Calculated properties

formula	space group	functional	result	measured
bcc vanadium metal	-	OFR2	lattice constant a 2.971 Å	a = 3.04 Å (bcc)
cobalt monophosphide	Pnma	optB86b-vdW	lattice constant a 5.052 Å; lattice constant b 3.260 Å; lattice constant c 5.518 Å	a = 5.076, b = 3.281, c = 5.599 Å (diffraction, on the paper's own axes)